Simulation summary

In2Sn [C2/m], (010) face, film 5.0 angstroms in thickness by PBE (remark: doubtful: the k-mesh, or the interpolation on it, may be too coarse) -> density of electronic states g(E) within roughly 0.2 eV on either side of the Fermi level 0.593 states/eV per atom
Sn3C2Ge [I-4m2], neutral vacancy on the C sublattice, 30-atom supercell, elemental reference states by r2SCAN (remark: doubtful: it includes the strain energy of another functional's geometry) -> energy of formation -1.3 eV
Ge by GFN1-xTB (tight binding) -> density of electronic states g(E) within roughly 0.4 eV on either side of the Fermi level 0.060 states/eV per atom, isotropic shear modulus μ (Hill approximation) 33.24 GPa, Hill-averaged Young's modulus 86.00 GPa, single-crystal elastic constant C11 104.4 GPa, single-crystal elastic constant C12 51.98 GPa, single-crystal elastic constant C44 38.97 GPa; vs observed: shear modulus 54.5 GPa (isotropic aggregate from single-crystal elastic data), Young's modulus 138 GPa, C11 128.5 GPa (300 K), C12 48.26 GPa (diamond, single crystal, 298 K), C44 68 GPa (single crystal, 298 K, adiabatic)
InAl2N3 [Cm] by PBE -> a 12.08 Å, length of lattice vector b 3.255 Å, c 7.723 Å
HfRu, (110)-cut slab, roughly 9 Å in thickness, outermost Hf sites occupied by Ti by PBEsol -> WF 4.6 eV
Si5C [C2/m], neutral vacancy on the Si sublattice (site 3 of 5), 24-atom supercell, C-rich conditions by LAK (remark: doubtful: it includes the strain energy of another functional's geometry) -> energy of formation 3.6 eV
AlIn2Ga2Sb5 [P1] by SevenNet-l3i5 (machine-learned potential) -> isotropic shear modulus μ (Hill approximation) 15.78 GPa, Hill-averaged Young's modulus 41.21 GPa, Γ-point frequency of the computational cell's topmost phonon branch 261.6 cm^-1, enthalpy of mixing ΔH_mix from the C2 end members In3Ga2Sb5 and Al3Ga2Sb5 0.698 meV atom⁻¹, Poisson's ratio from the Hill-averaged bulk and shear moduli 0.306, hardness (Vickers, empirical estimate) 2.383 GPa
Cs2KTeH [P4/mmm] by LDA (VWN) -> calculated electronic band gap 1.4 eV
K2PtCl6-type Rb2TiCl6 by PBE -> formation energy per atom -1.9 eV/atom; vs observed: formation enthalpy -1767 kJ/mol
B2 RuAl [Pm-3m] by PBE -> density of electronic states g(E) within roughly 0.2 eV on either side of the Fermi level 0.801 states/eV per atom, mean Fermi velocity ⟨vF⟩ 5.530 10⁵ m/s
VF4 [P21/c] by PBE+D3(BJ) -> formation energy per atom -2.7 eV/atom; vs observed: formation enthalpy -335.4 kcal/mol, or -2.909 eV/atom (298 K)
alpha-Zr [P63/mmc], (11-20) surface, 11.1 Å film by LDA -> calculated electronic band gap 0.0 eV; vs observed: bulk Zr (P63/mmc): band gap 0 eV (a metal, no gap)
MgSc2N2F2 [F-43m] by PBE -> formation energy per atom -2.2 eV/atom
Sn2SiGeO8 [Immm] by PBE -> electron band mass 0.18 m0
Ti2SnN3Br [P4/mmm] by PBE -> density of electronic states g(E) within roughly 0.4 eV on either side of the Fermi level 0.464 states/eV per atom
NiAs-type PtBi, (11-20) face, film 8.7 angstroms in thickness by PBE -> density of electronic states g(E) within roughly 0.2 eV on either side of the Fermi level 0.527 states/eV per atom
VPtNi [Imm2], (010) face, film 5.5 angstroms in thickness by PBEsol -> WF 4.6 eV
ZnHfO3 [R3c] by r2SCAN (remark: doubtful: it includes the strain energy of another functional's geometry) -> formation energy per atom -2.9 eV/atom
NiAl3 [R-3m] by vdW-DF-cx (remark: doubtful: it includes the strain energy of another functional's geometry) -> formation energy per atom -0.2 eV/atom; vs observed: NiAl3 (orthorhombic, Pnma): formation enthalpy -36 kcal/mol, or -0.39 eV/atom (298 K)
rutile MoO2 [P42/mnm], (001) face, film 4.0 angstroms in thickness by WC -> density of electronic states g(E) within roughly 0.2 eV on either side of the Fermi level 0.287 states/eV per atom
Au5Sn [R32], neutral Sn-on-Au antisite (next to 9 Au and 3 Sn), 24-atom cell, Sn-rich by SevenNet-0 (machine-learned potential) (remark: doubtful: it relaxed to a cell whose proportions differ from the given one's by over 8%) -> energy of formation -0.1 eV
Na2Li4InSb [R-3m], (10-10) face, film 4.2 angstroms in thickness by PBEsol -> WF 2.6 eV
Si4CGe3 [Amm2] by PBE+D3 -> density of electronic states g(E) within roughly 0.4 eV on either side of the Fermi level 0.144 states/eV per atom
InAl2As3 [Imm2] by PET-OMat-S (machine-learned potential) -> mean atomic volume 25 Å³/atom
monoclinic ZrO2, (010) face, film 5.2 angstroms in thickness by LDA -> EA 1.9 eV; vs observed: ZrO2 (phase not stated): electron affinity 2.07 eV
In3Al2P2As3 [R3m], (11-20) surface, 6.2 Å film by r2SCAN -> EA 4.6 eV
RbKCl2 [P4/mmm], (110) face, film 12.5 angstroms in thickness by PW91 -> calculated electronic band gap 4.9 eV
PbBi2Se4 [R-3m], two-dimensional structure, layer count 2 by r2SCAN+rVV10 -> electron band mass 0.12 m0
HfZrO4 [P21], (100) face, film 10.1 angstroms in thickness by LAK (remark: doubtful: it includes the strain energy of another functional's geometry) -> surface energy per unit area 2.1 J m-2
ScInN2 [R-3m], Zr substituting for In, under +1.6% of biaxial strain in the (0001) plane ({111} on the underlying cubic axes), 1 in 7 by PBEsol -> a 3.300 Å, c 15.45 Å, average of the 6 shortest interatomic distances from the doping site 2.274 Å, relative change in mean atomic volume 0.233 %
alpha-quartz GeO2 by HSE06@PBE -> calculated electronic band gap 5.0 eV; vs observed: band gap 6.6 eV (hexagonal, quartz type)
InAl3As2Sb2 [Pm] by PBEsol -> harmonic average of the effective mass of holes over crystal directions 0.167 m0